PbCd$_3$SeTe$_3$ [Pmm2] was studied in PBEsol+D3(BJ), where its calculated smallest direct gap equals 1.453 eV.
Within HSE, Ba$_2$TiSnO$_6$ [P4/mmm] (uniaxial strain ε = -0.75% along [001]) is found to have a calculated smallest direct gap of 3.483 eV.
Within DD-r2SCANH, KMnSb [P4/nmm] is found to have a calculated smallest direct gap of 1.744 eV and a largest spin moment on one atom of 4.212 μB. Experimentally, it has an ordered moment of 4.1 μB (powder, for Mn, 11 K, neutron diffraction).
Within HSE, Ag$_2$SnSe$_2$Te [Cmc2$_1$] (1.5 GPa) is found to have a calculated smallest direct gap of 0.877 eV.
Within HSE, YSc$_3$BN$_5$ [Imm2] is found to have a calculated smallest direct gap of 0.889 eV and a median energy of the optical transitions of 4.343 eV.
Within HSE06@PBE, a sheet of AlSe (in-plane strain: -1%, biaxial) is found to have a calculated smallest direct gap of 3.443 eV.
Within r2SCANh, MgAuF$_5$ [P-1] is found to have a calculated smallest direct gap of 3.819 eV.
Cd3PbTe4 [P-43m] was studied in HSE, where its calculated smallest direct gap equals 2.052 eV.
C$_{18}$H$_{16}$N$_4$O$_2$ [P-1] was studied in optB86b-vdW, where its calculated smallest direct gap equals 1.556 eV.
A sheet of Ge$_2$SeTe (uniaxial Δa/a$_0$ = +1.5%, with a the shortest lattice vector) was studied in DFT-LDA, where its calculated smallest direct gap equals 0.709 eV.
Within HSE12, AgBC$_4$N$_4$ [P-43m] (+1.6% (001) biaxial strain, out-of-plane dimension fixed) is found to have a calculated smallest direct gap of 6.770 eV and a median energy of the optical transitions of 10.55 eV.
CF$_2$OS [P2$_1$/c] was studied in DD-r2SCANH+SOC, where its calculated smallest direct gap equals 7.116 eV.
Within AK13, LuCuO2 [R-3m] is found to have a calculated smallest direct gap of 3.428 eV.
Within B1WC, SrCaCu$_4$O$_4$ [I-4m2] (strained +6.75% in shear between [100] and [001]) (remark: doubtful: the cells may differ in a second way, such as a distortion that only some of them made, so their differences needn't come from the stated change) is found to have a calculated smallest direct gap of 2.842 eV.
Within HSE, SiO$_2$ [Cc] (+0.75% isotropic strain within the (001) plane) is found to have a calculated smallest direct gap of 7.386 eV. Measurements on unstrained SiO2 (P42/mnm) find an optical gap of 8.75 eV (single crystal, 290 K, optical absorption threshold).
MoCl$_6$ [P-31m] (1 GPa) was studied in GW (G0W0@r2SCAN), where its calculated smallest direct gap equals 2.362 eV.
C$_2$H$_6$Zn [P2$_1$/c] was studied in DD-r2SCANH, where its calculated smallest direct gap equals 7.300 eV.
ZnMoO$_4$ [C2/c] was studied in HISS, where its calculated smallest direct gap equals 4.935 eV and its hole mass (harmonic mean over directions) equals 1.421 m_e. Measurements on ZnMoO4 (wolframite, P2/c) find a band gap of 3.22 eV.
Within r²SCAN, Cd$_2$Al$_2$SiGeO$_8$F$_2$ [C2] (uniaxial strain ε = -2.4% along [010]) is found to have a calculated smallest direct gap of 3.451 eV.
C$_8$H$_{20}$AuF$_6$N$_4$P [C2/m] (4 GPa) was studied in r2SCAN+D3(BJ), where its calculated smallest direct gap equals 3.798 eV.
GeC [R3m] was studied in PBEsol+D3(BJ), where its calculated smallest direct gap equals 3.178 eV.
Ge$_6$SnTe$_8$ [R-3] was studied in r2SCAN0, where its calculated smallest direct gap equals 1.150 eV.
Within HSE06@PBE, W$_2$Mo$_2$SSe$_7$ [P3m1] (+0.5% isotropic strain within the (0001) plane) is found to have a calculated smallest direct gap of 1.141 eV.
C$_5$H$_7$Cl$_2$N$_5$ [Pnma] was studied in DFT-LDA, where its calculated smallest direct gap equals 2.726 eV.
Cu$_2$NbVO$_6$ [R3] (-4.5% strain along [0001], no Poisson relaxation) was studied in HSE, where its calculated smallest direct gap equals 1.879 eV, its energy relative to the unstrained cell equals 10.81 meV/atom and its uniaxial stress, positive in tension equals -6.774 GPa.
Within HSE, BaSrSc$_4$O$_8$ [P-31m] (same cell size and shape as BaSrAl$_4$O$_8$) is found to have a calculated smallest direct gap of 6.178 eV.
beta-CuAlO$_2$ was studied in r²SCAN, where its calculated smallest direct gap equals 0.808 eV.
Within HSE, YAlGeO$_5$ [Pbam] is found to have a calculated smallest direct gap of 5.915 eV.
Within HSE, Ca$_2$CuInO$_3$S [P4/nmm] (same cell size and shape as Sr$_2$CuInO$_3$S) is found to have a calculated smallest direct gap of 1.290 eV and a median energy of the optical transitions of 7.507 eV.
Within evGW0@PBEsol, Ti$_2$N$_2$S [Cmc2$_1$] is found to have a calculated smallest direct gap of 3.164 eV.
chalcopyrite MgSiP$_2$ [I-42d] was studied in HSE, where its calculated smallest direct gap equals 2.013 eV. When it is measured, the band gap is 2.03 eV (chalcopyrite, 298 K, pseudodirect, E perpendicular to c, photoconductivity).
ZrPtS4 [P2/m] was studied in TASK, where its calculated smallest direct gap equals 1.380 eV.